compound	symmetry	theory	atomic volume [Å3/atom]	experiment
Na2MgC2O6	R-3	MS2	10	volume = 10.54 Å³/atom (diffraction)
Cu4KAsS4	P2_1	r²SCAN+D3	19	volume = 19.65 Å³/atom (293 K, diffraction)